Q: What does DFT (PBEsol) give for Cd3SSeTe (#156)?
A: The frequency of the lowest Γ-point optical mode (negative values denote imaginary frequencies) is 20.21 cm-1.

Q: What does DFT (LDA) give for dhcp Al (initial structure: P63/mmc)?
A: The mean atomic volume is 16 Å^3/atom.
Experimentally, Al (Fm-3m) has a volume of 16.60 Å³/atom (diffraction).